Simulation summary

Q: What does PBE give for Al3GaO6 (R3)?
A: The theoretical band-gap energy is 5.2 eV.
In the lab, Al3GaO6 (alloy, R-3c) shows a band gap of 7.88 eV (film, XPS energy-loss onset).

Task: estimate the HSEsol result for chalcopyrite copper indium diselenide (I-42d).
Answer: theoretical band-gap energy 0.5 eV
In experiments on it, the band gap is 1.0 eV (chalcopyrite, 298 K).

Task: estimate the vdW-DF result for S3Se3Sn2Ti (P3m1) ((0001) plane strained biaxially by -1.6%).
Answer: theoretical band-gap energy 0.0 eV

Q: What does PBEsol give for a sheet of BiGe3Sb5Te12?
A: The theoretical band-gap energy is 0.8 eV.

Task: estimate the HSE06 result for a sheet of S3Sn2Te (remark: doubtful: the cells may differ in a second way, such as a distortion that only some of them made, so their differences needn't come from the stated change).
Answer: theoretical band-gap energy 0.2 eV

Q: What does PBE+D3(BJ) give for AlAs8Ga7 (Cm)?
A: The theoretical band-gap energy is 0.3 eV.

Q: What does HSE06@PBE give for wurtzite beryllia?
A: The theoretical band-gap energy is 9.5 eV.
Measurements on it find a band gap of 10.6 eV (wurtzite).

Q: What does PBEsol give for Li2NbBiO6 (R-3) (-3% biaxial strain in the (11-20) plane, other dimensions held)?
A: The theoretical band-gap energy is 1.8 eV.

Q: What does revPBE give for ZnSiPSb (Pmm2)?
A: The theoretical band-gap energy is 0.0 eV.

Q: What does LDA give for Sr2TiRuO6 (I4/m) (+2.4% biaxial strain in the (001) plane)?
A: The theoretical band-gap energy is 0.0 eV.

Task: estimate the WC result for CdO2Zn (R3m) (uniaxial strain ε = +2% along [0001]).
Answer: theoretical band-gap energy 0.0 eV

Q: What does PBE0@PBE give for GeO4Si (F-43m)?
A: The theoretical band-gap energy is 6.8 eV.

Task: estimate the HSE06@PBE result for tin(IV) sulfide (Fd-3m) ((001) plane strained biaxially by -0.5%).
Answer: theoretical band-gap energy 2.0 eV
When unstrained SnS2 (berndtite, P-3m1) is measured, the band gap is 2.1 eV.

Task: estimate the LDA result for BaGeHgSe4 (Ama2) (applied [001]–[010] shear of +5.4%).
Answer: theoretical band-gap energy 1.2 eV
Measurements on unstrained BaGeHgSe4 (orthorhombic, Ama2) find a band gap of 2.49 eV.

Task: estimate the PBE result for Cd3MgSe4 (Amm2) (uniaxial [100] strain of +3%, laterally clamped).
Answer: theoretical band-gap energy 0.8 eV

Task: estimate the HSE06 result for GeHfO6Zr (P3m1).
Answer: theoretical band-gap energy 3.3 eV